DFT results

lithium tetraiodoaluminate, atomically thin sheet
functional: DFT-PBE
in-plane ⟨Y_2D⟩: 21.83 N/m

zincblende gallium(III) nitride (F-43m, No. 216), at 4.5 gigapascals
functional: DFT-PBE
mean atomic volume: 11.5 Å^3/atom
experimental value: GaN (P63mc) at ambient pressure: volume 11.52 Å³/atom (diffraction)

Ti3Pb3S2O2 (C2, No. 5)
functional: LAK
magnetic moment: 0.13 μB per atom

Pb2Rh2O5 (P4/mmm, No. 123)
functional: DFT-PBEsol
magnetic moment: 0.18 μB per atom